| compound | symmetry | theory | bulk modulus [GPa] | expt. |
|---|---|---|---|---|
| LuGdIn₂ | Fm3̄m | PBE | 54 | - |
| SrCaO₂ | R3̄m | rigid-ion Morse (force field) | 95 | - |
| LiNbO3-type MgSiO₃ | - | MACE-MPA-0 (machine-learned potential) | 216 | MgSiO3 (orthorhombic distorted perovskite, Pnma): bulk modulus 251 GPa (single crystal, 300 K, single-crystal XRD in DAC) |
| TiMn₄Al₈ | I4/mmm | MACE-MPA-0 (machine-learned potential) | 99 | - |
| In₃GaSb₄ | Cm | PET-OMat-S (machine-learned potential) | 37 | - |
| Zn₄ZrSb₂As₂ | P4/mmm | PBEsol | 70 | - |
| GeWO₅ | Pmma | CHGNet 0.3.0 (machine-learned potential) | 211 | - |
| Ca4PSbO | I4mm | MACE-MPA-0 (machine-learned potential) | 47 | - |